Al2Bi2Li4Se3S5 (P1), constrained to the Li4Tl2Al2Se3S5 lattice / ωB97X / computed band gap 5.87 eV
Ba3Fe3Si2TaO14 (P321), parallel spins / LC-ωPBE / computed band gap 9.15 eV
Al4PbBaS8 (P422) / r2SCAN meta-GGA / computed band gap 3.44 eV
Ni2PtAl3 (Cmmm) / DFT (PBEsol) / computed band gap 0.00 eV
Cu3CS4 (I-42m), uniaxial strain ε = -0.5% along [001] / HSE06 hybrid DFT / computed band gap 0.00 eV
HfCrCN (P21/c) / HSE12s / computed band gap 0.00 eV
AgMo4 (I4/m) / DFT (PBEsol) / computed band gap 0.00 eV
β-lead monoxide (Pbcm), uniaxial strain ε = -1% along [010] / DD-RSH-CAM / computed band gap 3.23 eV; vs lab value: unstrained PbO (Pbcm): band gap 2.7 eV (at an unstated temperature)
Ga4InAs5 (Cm) / revPBE0 / computed band gap 1.60 eV; vs lab value: Ga0.8In0.2As (alloy, F-43m): band gap 1.13 eV (film, 300 K, direct; epitaxial single crystal on (100) GaAs, n = 1e17-1e18 cm-3, electroreflectance)
GeSiC (Ima2), P = 4.5 GPa / DFT (PBEsol) / computed band gap 0.00 eV
Ga2CuTe4 (I-42m), initial space group I-42m / r2SCAN+SOC / computed band gap 0.00 eV
Sn3Br2I4 (P-3m1) / GW (G0W0@r2SCAN) / computed band gap 2.72 eV